| crystal | symmetry | case | theory | result | experiment |
|---|---|---|---|---|---|
| scandium gallium oxide (Sc₄Ga₂O) | No. 139 | - | r²SCAN | width of the hyperbolic range of photon energy 0.00 eV; chroma C* 4; lightness L* 75; redness a* 2; yellowness b* 3; least plasma energy over polarisations 1.45 eV | - |
| MgCd2S3 | Cmc21 | - | Boltzmann equation in r2SCAN | share of the lattice thermal conductivity that is tunnelling between modes at 300 K by the Boltzmann equation in r2SCAN 1.26 %; ratio of the best direction's lattice thermal conductivity to the worst's at 300 K by the Boltzmann equation in r2SCAN 1.23; lattice thermal conductivity in its worst direction at 300 K by the Boltzmann equation in r2SCAN 6.02 W/(m K); mean width of the phonons, as a share of their frequency, at 300 K by the Boltzmann equation in r2SCAN 1.40 %; mean lattice thermal conductivity at 300 K by the Boltzmann equation in r2SCAN 6.70 W/(m K); mean lattice thermal conductivity in r2SCAN at 300 K in grains of 20 nm 1.44 W/(m K) | - |
| bismuth nickel oxide (Bi₂NiO₆) | No. 136 | - | HSE06 | largest atomic moment 1.72 μB; magnetisation 0.00 T; lead of parallel spins over the best other order -8 meV per magnetic atom | - |
| NaCl·H2O | Pmma | - | BSE on r2SCAN | linear dichroism of the Cl K edge 0.15 Mb; depth of the Cl K edge's first peak under the conduction band by the Bethe-Salpeter equation -1.3 eV | - |
| thallium scandium chromium oxide (TlScCr₂O₈) | No. 12 | - | r2SCAN+U | shear modulus 14 GPa; Young's modulus 36 GPa | - |
| iron gallium silicide (Fe₅Ga₂Si) | No. 139 | (101) face | r²SCAN | surface energy 1.8 J/m2 | - |
| ordered In₀.₂₅Al₀.₇₅N | No. 8 | - | r²SCAN | lattice thermal conductivity in its best direction at 300 K by the Boltzmann equation in r2SCAN 109.17 W/(m K); rise in the lattice thermal conductivity in r2SCAN at 300 K with one isotope of each element 0.49 % | - |
| Li₃Bi₅(PO₄)₆ | No. 1 | - | r2SCAN+rVV10 | density 5.44 g/cm³; energy above competing phases 54 meV/atom; cohesive energy 5.02 eV/atom | - |
| scandium technetium carbide (Sc₅Tc₂C₇) | No. 65 | - | r²SCAN | volume 12 Å³/atom | - |
| ordered Ga₀.₅Al₀.₅N | No. 33 | - | a fit to the RPA's screening (on r2SCAN's bands) | inverse range of the screening 1.40 Å⁻¹ | - |
| intermetallic Zr₃Cu₄Ga₄ | No. 71 | - | r²SCAN | net moment 0.0 μB/atom | - |
| Mg3SeS2 | P-3m1 | - | r²SCAN | bulk modulus 75 GPa | - |
| K3Cd2SbO6 | C2/m | - | r²SCAN | density 5.28 g/cm³; energy above competing phases -38 meV/atom; cohesive energy 3.62 eV/atom | - |
| thorium monosulfide (ThS) | No. 225 | - | r²SCAN | density 9.36 g/cm³; energy above competing phases -126 meV/atom; cohesive energy 6.49 eV/atom; states at Fermi level 0.63 per eV per atom | density 9.5 g/cm³ (cubic, 293 K), cohesive energy 6.55 eV per atom (heat of atomization) |
| sodalite-type tetracalcium trialuminate | - | temperature: 300 | Boltzmann equation in PET-MAD, on a structure that the potential relaxed and DFT didn't | mean lattice thermal conductivity at 300 K by the Boltzmann equation in a learned potential 5.10 W/(m K); lattice thermal conductivity in its best direction at 300 K by the Boltzmann equation in a learned potential 5.10 W/(m K); lattice thermal conductivity in its worst direction at 300 K by the Boltzmann equation in a learned potential 5.10 W/(m K); ratio of the best direction's lattice thermal conductivity to the worst's at 300 K by the Boltzmann equation in a learned potential 1.00; mean lattice thermal conductivity with one isotope of each element at 300 K by the Boltzmann equation in a learned potential 5.11 W/(m K); mean width of the phonons, as a share of their frequency, at 300 K by the Boltzmann equation in a learned potential 1.65 % | - |
| Li₂(OH)I | No. 62 | - | the Bethe-Salpeter equation (on r2SCAN's bands) | binding energy of the lowest singlet exciton by the Bethe-Salpeter equation 0.910 eV; height of the lowest singlet exciton above the lowest triplet 241.0 meV; best-polarised oscillator strength of the first bright exciton 8.4 per nm³; total oscillator strength of the first bright exciton 2.81 per nm³; separation of the lowest singlet from the first that isn't dark 0.000 meV; height of the first bright exciton above the lowest singlet 0.000 meV | - |
| NaYS2 | R-3m | - | HSE06 with spin-orbit coupling where it matters, at 300 K | density-of-states mass of the holes in HSE06 1.26 mₑ | - |
| cerium iridium platinum boride (CeIrPt₂B) | No. 99 | - | r²SCAN | volume 16 Å³/atom | - |
| niobium gallium carbide (Nb₂Ga₄C₅) | No. 166 | - | r2SCAN, with independent particles | film's extinction coefficient k at 365 nm 1.59; film's refractive index n at 365 nm 2.95 | - |
| TiNbAlC | P-3m1 | - | r²SCAN | volume 14 Å³/atom | - |
| intermetallic HfPd | No. 63 | - | r²SCAN | ratio of the second-greatest to the greatest of the three principal plasma energies 0.89; share of sunlight that a flat surface absorbs 42 %; transmittance of daylight through a film 10 nm thick 29 %; plasmonic quality −ε1/ε2 at 633 nm 0.17; reflectance at 633 nm 54 %; contrast of the reflectance between polarisations at 633 nm 13 points | - |
| barium palladium sulfide (BaPd₂S₄) | No. 11 | - | r²SCAN | energy of formation -1.0 eV/atom | - |
| NaCl-type tin arsenide | - | - | r²SCAN | phonon-limited resistivity at 300 K 9 μΩ cm | resistivity 50 μΩ cm (298 K) |
| Cu₂ZnSiSe₂S₂ | No. 1 | temperature: 300, bands: hse06, carriers: holes, doping: 19 | perturbation theory (r2SCAN) | electronic permittivity, as AMSET was given it 7.5 | - |
| Y5Mg4Ru4 | I4/m | - | phonons alone in r2SCAN, at 300 K | mean free path of electrons at 300 K in r2SCAN, with any correction for spin-orbit coupling 6.3 nm; phonon-limited resistivity at 300 K 42.90 μΩ cm | - |
| intermetallic Y₅Ga₃ | No. 193 | - | r²SCAN | density 5.12 g/cm³; energy above competing phases 30 meV/atom; cohesive energy 4.22 eV/atom; states at Fermi level 0.89 per eV per atom | - |
| Bi2SeS2 | R-3m | - | r2SCAN+rVV10 | volume 27 Å³/atom | - |
| CdAl₄P₄Se | No. 160 | - | HSE06 | calculated band gap 2.3 eV | - |
| manganese iron silicide (MnFeSi₂) | No. 225 | - | r²SCAN | density 6.70 g/cm³; energy above competing phases 131 meV/atom; cohesive energy 4.51 eV/atom; states at Fermi level 0.56 per eV per atom | - |
| K3SbS4 | Cmc21 | - | r²SCAN | volume 29 Å³/atom | volume 29.12 Å³/atom (diffraction) |
| calcite-type aluminum orthoborate | - | - | Boltzmann equation in r2SCAN | share of the lattice thermal conductivity that is tunnelling between modes at 300 K by the Boltzmann equation in r2SCAN 1.04 %; ratio of the best direction's lattice thermal conductivity to the worst's at 300 K by the Boltzmann equation in r2SCAN 1.06; lattice thermal conductivity in its worst direction at 300 K by the Boltzmann equation in r2SCAN 42.54 W/(m K); mean width of the phonons, as a share of their frequency, at 300 K by the Boltzmann equation in r2SCAN 0.55 %; mean lattice thermal conductivity in r2SCAN at 300 K 44.3 W/(m K) | - |
| hafnium zirconium nitride (HfZrN) | No. 65 | - | r²SCAN | root-mean-square Fermi velocity 4.86 10⁵ m/s; plasma frequency along a 3.26 eV; plasma frequency along b 3.02 eV; plasma frequency along c 5.34 eV | - |